Computed values

* orthorhombic AgTeTl (No. 62), (001) biaxial strain, ε = -0.8%: PET-OMAD-S (machine-learned potential) cell volume per atom 27 Å^3/atom; vs experiment: unstrained AgTeTl (Pnma): volume = 27.63 Å³/atom (diffraction)
* trigonal PbSi (No. 156): PBEsol cell volume per atom 25 Å^3/atom
* hexagonal As3B2In (No. 187), P = 2 GPa: PBE+D3(BJ) cell volume per atom 18 Å^3/atom
* beta-quartz silica, (0001) biaxial strain, ε = -3%: Tersoff (force field) cell volume per atom 14 Å^3/atom; vs experiment: unstrained SiO2 (P6222): volume = 13.23 Å³/atom (diffraction)
* cubic La3NPb (No. 221), P = 1 GPa: PBE cell volume per atom 27 Å^3/atom
* hexagonal ordered Hf0.25Ti0.75 (No. 187): r2SCAN cell volume per atom 19 Å^3/atom
* In4Se3S (P3m1): LDA cell volume per atom 27 Å^3/atom
* tetragonal ordered Sn0.5Ge0.5Se0.75Te0.25 (No. 123), P = 0.5 GPa: WC cell volume per atom 25 Å^3/atom
* TiWO5 (I4mm): LDA cell volume per atom 17 Å^3/atom
* triclinic Ge2Mn2O8Sr (No. 1): PBE+U cell volume per atom 15 Å^3/atom
* WSSe (P-6m2): rev-vdW-DF2 cell volume per atom 19 Å^3/atom
* NbRuCoAl (P4mm): PBE cell volume per atom 14 Å^3/atom
* triclinic Ag4O5Te (No. 2), (010) biaxial strain, ε = -1%: SevenNet-l3i5 (machine-learned potential) cell volume per atom 15 Å^3/atom
* hexagonal niobium disilicide, (0001) biaxial strain, ε = -1.2%: PBEsol cell volume per atom 14 Å^3/atom; vs experiment: unstrained NbSi2 (P6222): volume = 14.60 Å³/atom (diffraction)
* hexagonal AsIInSc (No. 187), P = 2 GPa: rev-vdW-DF2 cell volume per atom 29 Å^3/atom
* Cd3In (Pm-3m): PET-OMat-S (machine-learned potential) cell volume per atom 24 Å^3/atom
* rhombohedral FePd (iron palladium) (No. 166), P = 1.5 GPa: MEAM (force field) cell volume per atom 14 Å^3/atom
* hexagonal ordered Co2Si0.25Ge0.75 (No. 187), P = 2.5 GPa: PBEsol cell volume per atom 11 Å^3/atom
* Li3Bi (P63/mmc): PBE cell volume per atom 21 Å^3/atom
* orthorhombic As3GaIn2 (No. 44): r2SCAN cell volume per atom 26 Å^3/atom
* tetragonal ordered BaTi0.5Zr0.5O3 (No. 123), +2% uniaxial deformation along [100]: r2SCAN cell volume per atom 14 Å^3/atom
* orthorhombic ZnGeN2 (zinc germanium nitride) (No. 46): r2SCAN cell volume per atom 13 Å^3/atom; vs experiment: ZnGeN2 (Pna21): volume = 11.40 Å³/atom (diffraction)
* InAlO3 (P63/mmc), at 3 GPa: LDA cell volume per atom 11 Å^3/atom
* NaSb (P4/mmm): PBE+D3 cell volume per atom 25 Å^3/atom; vs experiment: NaSb (P21/c): volume = 29.80 Å³/atom (diffraction)